DFT results

r2SCAN predicts that CaPbSe2 (space group P4/mmm) has a lowest optical phonon at the zone centre (negative if imaginary) of 52.47 cm⁻¹, a mean lattice thermal conductivity at 300 K of 3.299 W/(m K), a lattice thermal conductivity across the c axis at 300 K of 3.287 W/(m K), a lattice thermal conductivity along the c axis at 300 K of 3.323 W/(m K) and a mean lattice thermal conductivity at 300 K with a single isotope of each element of 3.349 W/(m K). HSE06 predicts that ordered Zr0.5Ti0.5N (space group P-3m1) has a density of states within about 0.2 eV of the Fermi level of 0.267 states/eV per atom. TASK predicts that MgCdZnO3 (space group P3m1) has a mean electron effective mass of 0.32 m_e. r2SCAN+SOC predicts that PtZnAg2 (space group P-6m2) has a density of states within about 0.2 eV of the Fermi level of 0.352 states/eV per atom and a mean Fermi velocity of 8.395 10⁵ m/s. r2SCAN+D4 gives delafossite CuAlO2 (space group R-3m) (+0.8% uniaxial strain parallel to [11-20]) a static dielectric constant of 9.0. As measured, unstrained CuAlO2 (R-3m) has a static permittivity of 9.3 (single crystal, in the basal plane, infrared reflectance and fringe fit). HISS+SOC gives TaWZr2C4 (space group P2/m) (on the lattice of TaWV2C4) a calculated band gap of 0.00 eV. r2SCAN+rVV10 gives GaGeTe (space group C2/m) (+0.75% uniaxial strain along [100]) a lowest optical phonon at the zone centre (negative if imaginary) of 41.35 cm⁻¹. PBEsol predicts that LuS2 (space group C2/m) has a lowest optical phonon at the zone centre (negative if imaginary) of 65.89 cm⁻¹, a mean electronic relative permittivity of 7.629 and a long-wavelength refractive index (mean over directions) of 2.762.